* SnSe2O6 [Pa-3], +1.5% strain applied along the [001] axis: PBEsol volume per atom 15.6 Å³ per atom
* TiSi2O6 [C2]: PBEsol volume per atom 14.8 Å³ per atom
* Mo2W2S7Se [Cm]: MACE-MPA-0+D3(BJ) (machine-learned potential) volume per atom 18.2 Å³ per atom
* TaTi2NbSi4 [Pmmm], at a pressure of 16 GPa: r2SCAN volume per atom 13.9 Å³ per atom
* RuCoNi [P21/m], +1% biaxial strain in the (100) plane: CHGNet 0.3.0 (machine-learned potential) volume per atom 12.0 Å³ per atom
* wurtzite lanthanum nitride: MACE-MPA-0 (machine-learned potential) (remark: doubtful: it relaxed to a cell whose proportions differ from the given one's by over 8%) volume per atom 21.7 Å³ per atom; vs observed: LaN (Fm-3m): volume = 18.50 Å³/atom (diffraction)
* FeB-type titanium monosilicide [Pnma]: PBEsol volume per atom 14.5 Å³ per atom
* GaAlSb2 [P3m1]: PBEsol volume per atom 29.0 Å³ per atom
* PdCs2C2 [P-3m1]: r2SCAN volume per atom 29.6 Å³ per atom; vs observed: volume = 29.02 Å³/atom (diffraction)
* ZrTiO4 [R-3m], at a pressure of 3 GPa: rigid-ion Morse (force field) volume per atom 10.4 Å³ per atom
* B2 ruthenium aluminide [Pm-3m]: r2SCAN volume per atom 13.3 Å³ per atom; vs observed: volume = 13.39 Å³/atom (diffraction)
* Sn2GeC [P-4m2], at a pressure of 6 GPa: PBE volume per atom 21.0 Å³ per atom
* ditungsten nitride (W2N) [R-3m]: r2SCAN volume per atom 12.1 Å³ per atom
* ZrSiC2 [R3m]: BLYP volume per atom 13.9 Å³ per atom
* InY6BN8 [C2/m]: LDA volume per atom 14.3 Å³ per atom
* AgHgO [F-43m]: r2SCAN volume per atom 16.6 Å³ per atom